Compound  Symmetry  Case  experiment  Method  Remark  Result
Sc3AlN4  P-43m  -  -  PET-OMat-S (machine-learned potential)  -  mixing energy relative to AlN and ScN in the F-43m structure 70.04 meV per atom
BaS2  Cmmm  (100) surface, 10.8 Å film  -  PET-MAD-S 1.6 (machine-learned potential)  -  surface energy γ 0.95 J m⁻²
ordered Mg0.5Hg0.5Se  R3m  (11-20) surface, 6.4 Å film  -  DFT (PBEsol)  -  surface energy γ 0.37 J m⁻²
scandium aluminum gallium arsenide Sc2AlGa3As6  P31m  -  -  DFT (PBEsol)  -  enthalpy of formation -0.43 eV/atom
intermetallic TmZn  Pm-3m  (110) surface, 4.9 Å film  -  WC  -  D(E) averaged from about 0.2 eV below to about 0.2 eV above E_F 5.751 states/eV per atom; spin polarization near E_F -86.71 %; largest local spin magnetic moment μ_spin 1.190 μ_B
AgCd2CCl  P4mm  N substituting for C, 1 in 8  -  DFT (PBE)  -  lattice parameter a 4.646 Å; c-axis lattice parameter 4.435 Å; average distance from the dopant site to its 6 nearest neighbors 2.315 Å; volume change per atom 0.532 %
Mo2SeTe3  P3m1  Br substituting for Se, 1 in 4  -  DFT-LDA  doubtful: it includes the strain energy of another functional's geometry  energy of substitution 0.65 eV
LaPt2GeSi  Pmm2  -  -  DFT (r2SCAN)  -  D(E) averaged from about 0.2 eV below to about 0.2 eV above E_F 0.483 states/eV per atom
quartz-type germanium dioxide  -  (0001) surface, 5.8 Å film  -  rev-vdW-DF2  -  EA 6.38 eV
CuCrS2  R3m  (11-20) surface, 6.9 Å film  CuCrS2 (R3m): band gap = 0.83 eV (nanostructure, UV-vis-NIR absorption)  HSEsol  -  theoretical electronic band gap 0.75 eV
NbW2S3Se3  Cm  isolated sheet, 1 layer  -  r2SCAN+D3(BJ)-ATM  -  D(E) averaged from about 0.2 eV below to about 0.2 eV above E_F 0.381 states/eV per atom
CSi5  P3m1  -  -  DFT (PBE)  -  lattice parameter a 3.609 Å; c-axis lattice parameter 9.020 Å
InAl3O6  R3  Zr substituting for Al (site 1 of 3), 1 in 12  -  PET-OMAD-S (machine-learned potential)  -  energy of substitution 0.47 eV
SnGe  Pmma  (100) surface, 6.5 Å film, hydrogen-capped  -  DFT (PBEsol)  -  excess energy per unit surface area vs. the bulk and free H2 molecules 0.361 J m⁻²
D023 zirconium trialuminide  I4/mmm  Zr-site W, 25% W  -  TPSS  -  D(E) averaged from about 0.4 eV below to about 0.4 eV above E_F 0.352 states/eV per atom
tantalum molybdenum sulfide TaMoS4  -  isolated sheet  -  DFT (PBEsol)  -  D(E) averaged from about 0.4 eV below to about 0.4 eV above E_F 0.430 states/eV per atom; Γ-point frequency of the computational cell's topmost phonon branch 410.3 cm^-1
GeSb2Te4  -  Si substituting for Sb (site 2 of 2) in a sheet, 25% Si  -  r2SCAN+rVV10  doubtful  vacuum work function 4.74 eV
O3-sodium ferrite  -  (11-20) surface, 4.6 Å film  -  DFT (PBE)  not the ground state  D(E) averaged from about 0.2 eV below to about 0.2 eV above E_F 0.361 states/eV per atom; spin polarization near E_F 0.78 %; largest local spin magnetic moment μ_spin 2.881 μ_B
BaFe2PAs  I4mm  -  -  SCAN  -  D(E) averaged from about 0.4 eV below to about 0.4 eV above E_F 0.641 states/eV per atom
tetragonal CuZr2  -  (001) surface, 11.0 Å film  -  SevenNet-0 (machine-learned potential)  -  surface energy γ 1.80 J m⁻²
BiSbTe3  R3m  isolated sheet, 1 layer  -  PET-OMat-S+D3(BJ) (machine-learned potential)  -  enthalpy of formation -0.10 eV/atom
rock-salt SnSe  Fm-3m  (001) surface, 12.0 Å film  SnSe (orthorhombic (GeS-type, Pnma)): ionisation energy = 4.92 eV ((100) face, XPS secondary cut-off)  DFT (PBE)  -  ionisation energy 4.15 eV
TaW2  Fmmm  (010) surface, 6.9 Å film  -  DFT (PBE)  -  average distance from each atom to its closest neighbor 2.746 Å; geometric slab thickness excluding atomic radii 4.686 Å; shortest interatomic distance 2.713 Å
intermetallic Al2Cu  P-3m1  (10-10) surface, 14.7 Å film  -  PBEsol+D3  doubtful  D(E) averaged from about 0.2 eV below to about 0.2 eV above E_F 0.371 states/eV per atom
Cd3SeTe2  I-4m2  (100) surface, 4.5 Å film  -  DFT (PBEsol)  -  ionisation energy 5.40 eV
Li2Zn2SbP  P-4m2  -  -  DFT (PBEsol)  -  volumetric mass density 4.583 g/cm³; average distance from each atom to its closest neighbor 2.543 Å; avg. distance from P to its 8 NNs 2.521 Å; avg. distance from Sb to its 8 NNs 2.676 Å
Ta3CN2  Amm2  (010) surface, 18.4 Å film  -  DFT (r2SCAN)  -  vacuum work function 4.51 eV
gallium selenide (GaSe)  -  Ga-site Si in a sheet, 1 in 18  -  DFT-LDA  -  theoretical width of the largest electronic gap close to E_F 1.818 eV; theoretical E_gap (HOMO-LUMO) 0.000 eV
HfTiCl8  P2  Zr substituting for Ti, 1 in 4  -  PBE+D3(BJ)  -  lattice parameter a 6.098 Å; b 7.368 Å; c-axis lattice parameter 6.264 Å; average distance from the dopant site to its 6 nearest neighbors 2.500 Å; volume change per atom 1.339 %
CsCl-type SiCo  Pm-3m  (110) surface, 17.7 Å film  -  DFT (PBEsol)  -  net spin moment 0.24 μB/atom
ordered Al0.75Ga0.25N  Pm-3m  -  -  DFT-LDA  doubtful: it includes the strain energy of another functional's geometry  mixing energy relative to AlN and GaN in the Fm-3m structure 28.93 meV per atom
3R-molybdenum disulfide  -  -  a = 3.16, c = 18.45 Å (molybdenite-3R), density = 5.0098 g/cm³ (3R, single crystal)  PBE+D3(BJ)  -  lattice parameter a 3.152 Å; c-axis lattice parameter 17.96 Å; volumetric mass density 5.160 g/cm³; average distance from each atom to its closest neighbor 2.399 Å; avg. distance from Mo to its 6 NNs 2.399 Å